Calculations on anti-K2NiF4-type Sr₄P₂O with HSE06 hybrid DFT yield a computed minimum direct band gap of 1.98 eV.

Calculations on Sr₃Ga₂O₆ (P1) with HSE06 hybrid DFT yield a computed minimum direct band gap of 4.52 eV.

Calculations on C3H4O2N2 (C2/c) with HSE06 hybrid DFT yield a computed minimum direct band gap of 5.56 eV.

With r2SCAN+rVV10, we obtain for K₂AuSb (Cmcm) a computed minimum direct band gap of 1.28 eV.

With HSE06 hybrid DFT, we obtain for BaMgF4 (Cmc21) a computed minimum direct band gap of 9.33 eV. As measured, it has an optical gap of 9.5 eV (absorption onset from transmission and excitation spectra).

Calculations on Cs₂Mg₃SnP₄ (Cm) with HSE06 hybrid DFT yield a computed minimum direct band gap of 0.78 eV.

With HSE06 hybrid DFT, we obtain for La₂ZnO₄ (P4₂/ncm) a computed minimum direct band gap of 3.10 eV.

With HSE06 hybrid DFT, we obtain for LiTaTeO6 (P-421m) a computed minimum direct band gap of 3.70 eV.

With HSE06 hybrid DFT, we obtain for K₅CuSb₂ (R3̄m) a computed minimum direct band gap of 1.56 eV and a computed band gap including spin-orbit coupling of 1.24 eV.

With HSE06 hybrid DFT, we obtain for Ca₂HgZnS₄ (I4̄2m) a computed minimum direct band gap of 2.66 eV and a computed band gap including spin-orbit coupling of 2.51 eV.

Calculations on AgCd₂InS₄ (Pmn2₁) with HSE06 hybrid DFT yield a computed minimum direct band gap of 1.89 eV, a density ρ of 4.75 g cm⁻³ and an energy relative to competing phases of 0 meV per atom.

Calculations on calcium thioaluminate (Fddd) with HSE06 hybrid DFT yield a computed minimum direct band gap of 4.73 eV. As measured, it has a band gap of 4.83 eV (single crystal, 13 K, optical absorption).

With HSE06 hybrid DFT, we obtain for Cd₄BeTe₅ (I4̄) a computed minimum direct band gap of 1.98 eV.

Calculations on Na₂Pd₃O₄ (Immm) with HSE06 hybrid DFT yield a computed minimum direct band gap of 2.05 eV.

Calculations on Ag₂MgSiTe₄ (I4̄) with HSE06 hybrid DFT yield a computed minimum direct band gap of 1.80 eV, a computed band gap including spin-orbit coupling of 1.58 eV, a density ρ of 5.14 g cm⁻³ and an energy relative to competing phases of -6 meV per atom.

Calculations on Dy₂Te₅O₁₃ (P1̄) with HSE06 hybrid DFT (remark: 4f levels left out) yield a computed minimum direct band gap of 4.26 eV.

Calculations on cubic perovskite rubidium tantalate with HSE06 hybrid DFT yield a computed minimum direct band gap of 3.93 eV.

With r2SCAN meta-GGA, we obtain for Sr3Al2O6 (I4/mmm) a computed minimum direct band gap of 2.78 eV. In the lab, Sr3Al2O6 (Pa-3) shows a band gap of 6.3 eV.

Calculations on Li4P2O7 (P-1) with HSE06 hybrid DFT yield a computed minimum direct band gap of 7.71 eV.

With HSE06 hybrid DFT, we obtain for CuGeAsS (Pca2₁) a computed minimum direct band gap of 1.19 eV and a computed band gap including spin-orbit coupling of 1.00 eV.

With HSE06 hybrid DFT, we obtain for LiCuO (I4/mmm) a computed minimum direct band gap of 3.07 eV, a density ρ of 4.19 g cm⁻³ and an energy relative to competing phases of -17 meV per atom.

Calculations on Cs2K4Zn2O5 (P42/mnm) with HSE06 hybrid DFT yield a computed minimum direct band gap of 3.11 eV and a computed band gap including spin-orbit coupling of 3.08 eV.

With HSE06 hybrid DFT, we obtain for Ag2InGaSe4 (I-4) a computed minimum direct band gap of 1.16 eV and a computed band gap including spin-orbit coupling of 1.10 eV. Measurements on AgGa0.5In0.5Se2 (alloy, I-42d) find a band gap of 1.4 eV (optical transmission edge).

Calculations on CaDy₂Te₄ (C2/m) with HSE06 hybrid DFT (remark: 4f levels left out) yield a computed minimum direct band gap of 1.90 eV and a computed band gap including spin-orbit coupling of 1.28 eV.

With HSE06 hybrid DFT, we obtain for tetraindium triselenide (Pnnm) a computed minimum direct band gap of 0.62 eV and a computed band gap including spin-orbit coupling of 0.59 eV. When it is measured, the band gap is 0.62 eV (optical measurement) and the band gap is 0.65 eV.

Calculations on AlVO3 (R3c) with HSE06 hybrid DFT yield a computed minimum direct band gap of 2.98 eV.

Calculations on TiSnO₃ (I4/m) with HSE06 hybrid DFT yield a computed minimum direct band gap of 2.57 eV, a computed band gap including spin-orbit coupling of 2.56 eV, a density ρ of 4.89 g cm⁻³ and an energy relative to competing phases of 63 meV per atom. In experiments on TiSnO3 (R-3), the band gap is 1.82 eV (powder, diffuse reflectance).

With HSE06 hybrid DFT, we obtain for KNa3WO5 (C2/m) a computed minimum direct band gap of 5.39 eV.

Calculations on CaSnF₆ (R3̄) with r2SCAN meta-GGA yield a computed minimum direct band gap of 6.70 eV.

With HSE06 hybrid DFT, we obtain for Ca₂PN₃ (Cmce) a computed minimum direct band gap of 3.94 eV.

With HSE06 hybrid DFT, we obtain for Na₂ZnS₂ (Ibam) a computed minimum direct band gap of 3.63 eV.

Calculations on LuBiS₃ (Pnma) with HSE06 hybrid DFT yield a computed minimum direct band gap of 2.71 eV and a computed band gap including spin-orbit coupling of 1.87 eV.